1. orthorhombic SrSnO3 (space group Pnma): GGA-PBE lattice constant a 5.819 Å, lattice constant b 8.191 Å, lattice constant c 5.785 Å, density 6.127 g/cm³, mean distance to the nearest neighbour 2.181 Å, shortest distance from Sn to another atom 2.095 Å [experimental value: a = 4.033 Å (perovskite, on the paper's own axes), density = 6.56 g/cm³ (orthorhombic, powder, X-ray density)]
2. CoPdTe<sub>4</sub> (space group P2/m), biaxial ε<sub>∥</sub> = -2.4%, (001) plane: DFT-LDA lattice constant a 5.015 Å, lattice constant b 3.744 Å, lattice constant c 6.907 Å, density 8.657 g/cm³, mean distance to the nearest neighbour 2.524 Å, shortest distance from Co to its first shell of neighbours 2.499 Å
3. ordered In<sub>0.5</sub>Ga<sub>0.5</sub>S, two-dimensional crystal: GGA-PBEsol lattice constant a 3.701 Å, mean distance to the nearest neighbour 2.433 Å, height between the outermost atoms 4.925 Å, shortest distance from Ga to its first shell of neighbours 2.382 Å, longest distance from Ga to its first shell of neighbours 2.606 Å
4. Er<sub>2</sub>Ni<sub>3</sub>B<sub>6</sub> (space group Cmmm): GGA-PBE lattice constant a 7.674 Å, lattice constant b 8.613 Å, lattice constant c 3.451 Å [experimental value: a = 7.701, b = 8.632, c = 3.462 Å (diffraction, on the paper's own axes)]
5. HfSnS2Te2 (space group P3m1), +1% biaxial strain in the (0001) plane: PBE+D3(BJ) lattice constant a 3.831 Å, lattice constant c 12.58 Å, density 6.404 g/cm³, mean distance to the nearest neighbour 2.698 Å, shortest distance from Hf to its first shell of neighbours 2.547 Å, longest distance from Hf to its first shell of neighbours 2.547 Å
6. TmNiAs (space group P6<sub>3</sub>/mmc): GGA-PBE lattice constant a 4.037 Å, lattice constant c 15.03 Å
7. indium(II) sulfide (space group I4/mcm): r²SCAN lattice constant a 7.877 Å, lattice constant c 6.609 Å, density 4.758 g/cm³, mean distance to the nearest neighbour 2.697 Å, shortest distance from In to another atom 2.494 Å [experimental value: InS (Pnnm): density = 5.18 g/cm³]
8. YSc<sub>3</sub>AlInN<sub>6</sub> (space group Pmm2), -0.8% uniaxial deformation along [100]: GGA-PBEsol lattice constant a 3.168 Å, lattice constant b 4.587 Å, lattice constant c 9.536 Å, density 5.387 g/cm³, mean distance to the nearest neighbour 2.212 Å, shortest distance from N to its first shell of neighbours 2.137 Å
9. SnCSi2O8 (space group C2), +1.5% biaxial strain in the (010) plane: GGA-PBE lattice constant a 6.667 Å, lattice constant b 6.480 Å, lattice constant c 7.235 Å, density 3.346 g/cm³, mean distance to the nearest neighbour 1.567 Å, shortest distance from Sn to its first shell of neighbours 1.963 Å
10. TiSiC<sub>2</sub> (space group P3m1), at 6 GPa: GGA-PBE lattice constant a 3.166 Å, lattice constant c 10.55 Å, density 3.624 g/cm³, mean distance to the nearest neighbour 1.928 Å, shortest distance from C to its first shell of neighbours 1.880 Å, longest distance from C to its first shell of neighbours 2.069 Å
11. TaNbAsP (space group Imm2), at 2.5 GPa: GGA-PBE lattice constant a 3.376 Å, lattice constant b 3.407 Å, lattice constant c 11.54 Å, density 9.501 g/cm³, mean distance to the nearest neighbour 2.552 Å, shortest distance from P to its first shell of neighbours 2.522 Å
12. V<sub>2</sub>MnCo<sub>3</sub>Ga<sub>2</sub> (space group Pn-3m): GGA-PBE lattice constant a 5.756 Å